{"formula": "aluminum tetraoxycarbide (Al₄CO₄)", "sg": "#36", "xc": "r²SCAN", "density [g/cm³]": 2.74, "energy above competing phases [meV/atom]": -2, "cohesive energy [eV/atom]": 6.21}
{"formula": "Bi₃O₃Se", "sg": "#148", "xc": "r²SCAN", "energy of formation [eV per atom]": -0.92}
{"formula": "titanium(III) oxyfluoride (TiOF)", "sg": "#123", "xc": "r²SCAN", "computed band gap [eV]": 0.00}
{"formula": "ordered CdTe₀.₂₅S₀.₇₅", "sg": "#160", "xc": "QSGW with the vertex", "band gap by QSGW with the vertex [eV]": 1.14, "least direct gap by QSGW with the vertex [eV]": 1.14}
{"formula": "MgAl₂Ge₂O₈", "sg": "#2", "xc": "r2SCAN+rVV10", "shear modulus [GPa]": 39, "Young's modulus [GPa]": 104}
{"formula": "chalcopyrite zinc silicon arsenide", "xc": "G₀W₀@r2SCAN", "complexity factor of the electrons by G0W0": 2.1, "electron mass by G0W0, in the lightest direction [mₑ]": 0.31, "electron mass by G0W0, in the heaviest direction [mₑ]": 0.50, "assured complexity factor of the electrons by G0W0": 1.3, "assured density-of-states mass of the electrons by G0W0 [mₑ]": 0.44}
{"formula": "K₃Hg₄F₁₂", "sg": "#6", "xc": "r2SCAN+rVV10", "plasma frequency along a [eV]": 1.66, "plasma frequency along b [eV]": 2.00, "plasma frequency along c [eV]": 1.62, "highest plasma frequency of any direction [eV]": 2.00}
{"formula": "NaSn2As2", "sg": "R-3m", "experiment": "volume = 25.55 Å³/atom (diffraction)", "xc": "r2SCAN+rVV10", "volume [Å³ per atom]": 25.4}
{"formula": "Ca₂VO₃", "sg": "#164", "xc": "r²SCAN", "energy of formation [eV per atom]": -2.89}
{"formula": "KCu₄Sb₂", "sg": "#166", "case": "(0001) facet", "xc": "r2SCAN+rVV10", "surface energy [J/m²]": 0.51}
{"formula": "Y₃Bi₂Te", "sg": "#71", "xc": "r²SCAN", "plasma energy in r2SCAN [eV]": 3.76, "resistivity at 300 K of a square wire 8 nm wide in r2SCAN [μΩ cm]": 38.9, "phonon-limited resistivity at 77 K by Ziman's formula in r2SCAN [μΩ cm]": 4.35, "Drude lifetime of the electrons at 300 K in r2SCAN [fs]": 14.6, "rise of the phonon-limited resistivity with temperature at 300 K in r2SCAN [% per K]": 0.350, "ratio of the highest to the lowest resistivity by direction in r2SCAN": 1.07}
{"formula": "InSb2Se3", "sg": "P-3m1", "xc": "r2SCAN+rVV10", "energy of formation [eV per atom]": -0.38}
{"formula": "silver mercury iodide (Ag₂HgI₄)", "sg": "#111", "experiment": "Ag2HgI4 (I-4): band gap = 2.45 eV (nanostructure, diffuse reflectance)", "xc": "HSE", "computed band gap [eV]": 2.03}
{"formula": "Zr₂AgCd", "sg": "#99", "xc": "r²SCAN", "phonon-limited resistivity at 300 K along the best direction [μΩ cm]": 20.29, "ratio of the highest to the lowest resistivity by direction": 2.21, "phonon-limited resistivity at 77 K by Ziman's formula in r2SCAN [μΩ cm]": 4.72, "rise of the phonon-limited resistivity with temperature at 300 K in r2SCAN [% per K]": 0.350, "Drude lifetime of the electrons at 300 K in r2SCAN [fs]": 14.9, "plasma energy in r2SCAN [eV]": 3.64}
{"formula": "SrBiVO₅", "sg": "#2", "case": "(010) facet", "xc": "r²SCAN", "surface energy [J/m²]": 0.60}
{"formula": "zirconium diarsenide (ZrAs₂)", "sg": "#62", "xc": "G₀W₀@r2SCAN", "lifetime of electrons at 2 eV by G0W0 [fs]": 13.4, "inelastic mean free path of electrons at 2 eV by G0W0 [nm]": 4.5, "inelastic mean free path of electrons at 5 eV by G0W0 [nm]": 0.7, "lifetime of holes at 2 eV by G0W0 [fs]": 18.2, "inelastic mean free path of holes at 2 eV by G0W0 [nm]": 5.9}
{"formula": "La₆Ir₂O", "sg": "#14", "xc": "Meep, on r2SCAN", "wire-grid extinction ratio at 365 nm [dB]": 25.8, "wire-grid transmittance at 365 nm [%]": 65}
{"formula": "Dy₅AuTl₄", "sg": "#123", "xc": "r²SCAN", "density [g/cm³]": 11.72, "energy above competing phases [meV/atom]": 17, "states at Fermi level [per eV per atom]": 0.62}
{"formula": "MgAl₁₀O₁₆", "sg": "#160", "case": "(101̄1) facet", "xc": "r²SCAN", "remark": "may be polar", "surface energy [J/m²]": 1.75}
{"formula": "Tm3Pd4Ge4", "sg": "Immm", "xc": "r²SCAN", "remark": "4f levels left out", "computed band gap [eV]": 0.00}
{"formula": "double perovskite Ba₂MgTeO₆", "xc": "HSE", "computed least direct gap [eV]": 4.10, "density [g/cm³]": 6.48, "energy above competing phases [meV/atom]": -63}
{"formula": "anosovite-type tantalum(V) nitride", "case": "temperature: 300, grain: 20", "xc": "Boltzmann equation in PET-MAD, on a structure that the potential relaxed and DFT didn't", "mean lattice thermal conductivity in grains of 20 nm at 300 K by the Boltzmann equation in a learned potential [W/(m K)]": 4.23}
{"formula": "SrNb₂O₄", "sg": "#57", "xc": "r2SCAN+rVV10", "shear modulus [GPa]": 82, "Young's modulus [GPa]": 212}
{"formula": "ordered Mg₀.₈Cd₀.₂S", "sg": "#119", "xc": "Boltzmann equation in r2SCAN", "share of the lattice thermal conductivity that is tunnelling between modes at 300 K by the Boltzmann equation in r2SCAN [%]": 1.13, "ratio of the best direction's lattice thermal conductivity to the worst's at 300 K by the Boltzmann equation in r2SCAN": 2.53, "lattice thermal conductivity in its worst direction at 300 K by the Boltzmann equation in r2SCAN [W/(m K)]": 5.95, "mean width of the phonons, as a share of their frequency, at 300 K by the Boltzmann equation in r2SCAN [%]": 0.91, "mean lattice thermal conductivity in r2SCAN at 300 K [W/(m K)]": 12.0}
{"formula": "Sc₃PtAl₃Ge₂", "sg": "#189", "xc": "r²SCAN", "bulk modulus [GPa]": 114}
{"formula": "Ga₂GeSe", "sg": "#122", "xc": "Boltzmann equation in the hybrid HSE06", "share of the lattice thermal conductivity that is tunnelling between modes at 300 K by the Boltzmann equation in HSE06 [%]": 2.10, "ratio of the best direction's lattice thermal conductivity to the worst's at 300 K by the Boltzmann equation in HSE06": 1.02, "lattice thermal conductivity in its worst direction at 300 K by the Boltzmann equation in HSE06 [W/(m K)]": 8.94, "mean width of the phonons, as a share of their frequency, at 300 K by the Boltzmann equation in HSE06 [%]": 1.27, "mean lattice thermal conductivity at 300 K by the Boltzmann equation in HSE06 [W/(m K)]": 9.08, "mean lattice thermal conductivity in HSE06 at 300 K in grains of 20 nm [W/(m K)]": 2.565}
{"formula": "Cu₂MgSiTe₄", "sg": "#121", "xc": "r²SCAN", "volume [Å³ per atom]": 27.8}
{"formula": "Cr6O11", "sg": "P-1", "xc": "r2SCAN+U", "free path beyond which half of the heat is carried at 300 K by the Boltzmann equation in r2SCAN+U [nm]": 83.9, "share of the heat-carrying phonons' scattering that is by four-phonon collisions at 300 K by the Boltzmann equation in r2SCAN+U [%]": 2.0, "share of the lattice thermal conductivity in r2SCAN+U at 300 K that is left in grains of 50 nm [%]": 42.1}
{"formula": "Bi2RuO6", "sg": "P42/mnm", "xc": "r²SCAN", "energy of formation [eV per atom]": -1.10}
{"formula": "ZrCo₄B₄", "sg": "#86", "xc": "r2SCAN, with independent particles", "film's extinction coefficient k at 365 nm": 2.25, "film's refractive index n at 365 nm": 2.55}
{"formula": "Sm₂Fe₅Co₁₂C", "sg": "#12", "xc": "r²SCAN", "density [g/cm³]": 8.46, "energy above competing phases [meV/atom]": 126, "states at Fermi level [per eV per atom]": 0.77}
{"formula": "RaAg₂MnV₂O₈", "sg": "#147", "xc": "r2SCAN+U", "bulk modulus [GPa]": 88}